PET-OMat-S (machine-learned potential) gives VLaSe2Te2 (#187) (remark: doubtful: it includes the strain energy of another functional's geometry) a formation energy of -0.72 eV/atom.
GGA-PBEsol predicts that PtLa2Si6 (#38) has a lattice constant a of 4.091 Å, a lattice constant b of 3.985 Å, a lattice constant c of 22.06 Å, a density of 5.922 g/cm³, a mean distance to the nearest neighbour of 2.530 Å and a shortest distance from La to its first shell of neighbours of 3.074 Å.
GGA-PBE predicts that an atomically thin sheet of CuTe2Cl (in-plane strain: +3.6%, biaxial) has an electron affinity of 4.27 eV.
DFT-LDA gives Sn3CdS2Se2 (#166) ((0001)-plane biaxial strain: +1%) an energy relative to the unstrained cell of 0.911 meV/atom and a mean in-plane stress, positive in tension of 0.885 GPa.
GGA-PBE predicts that Ti2LuNaO6 (#38) (pressurized to 5 GPa) has a hole mass (harmonic mean over directions) of 1.491 m_e.
GGA-PBE predicts that MgCdSSe (P3m1) (-2.4% biaxial strain in the (10-10) plane) (remark: without LO-TO splitting) has a highest zone-center phonon frequency of 304 cm-1.
GGA-PBEsol predicts that YSc2N3 (#164) has a density of 5.021 g/cm³, a mean distance to the nearest neighbour of 2.285 Å, a lattice constant a of 3.253 Å, a lattice constant c of 7.968 Å and a mean distance from the Y site to its 6 nearest neighbours of 2.366 Å.
GGA-PBEsol gives ZrGeSi4N8 (Pm) a lowest optical phonon at the zone centre (negative if imaginary) of 65.58 cm⁻¹, a mean electronic relative permittivity of 5.152 and a long-wavelength refractive index (mean over directions) of 2.270.
SevenNet-l3i5 (machine-learned potential) predicts that CuRu (#187) (remark: without LO-TO splitting) has a highest zone-center phonon frequency of 201 cm-1.
GW (G₀W₀@LDA) predicts that Na3ClI2 (#164) has a theoretical band gap of 5.22 eV.
PBE0@PBE gives ZnCaO2 (#115) (+1.5% biaxial strain in (001), no Poisson relaxation) a theoretical smallest direct gap of 4.023 eV.
SevenNet-0 (machine-learned potential) gives In2HfMnSi2 (P-3m1) a volume of 18.5 Å³/atom.
r2SCAN+D3(BJ) gives 2H beta-gallium selenide a volume of 24.5 Å³/atom. Experiment gives it a volume of 24.13 Å³/atom (diffraction).
r2SCAN+rVV10 predicts that Cu3Pt (#221) (remark: doubtful) has a mean Fermi velocity of 6.351 10⁵ m/s.
GGA-PBEsol predicts that rhombohedral BiFeO3 (R3c) (-4.5% biaxial strain in the (0001) plane) (remark: not the ground state) has a net magnetic moment of 0.65 μB/atom. When BiFeO3 (perovskite) is measured, the saturation moment per atom is 0.01 μB (in a saturating field, 5 K, weak ferromagnetism of canted antiferromagnet, epitaxial film, SQUID magnetometry).
LAK predicts that ordered Ta0.5Nb0.5C (#187) has a theoretical band gap of 0.00 eV.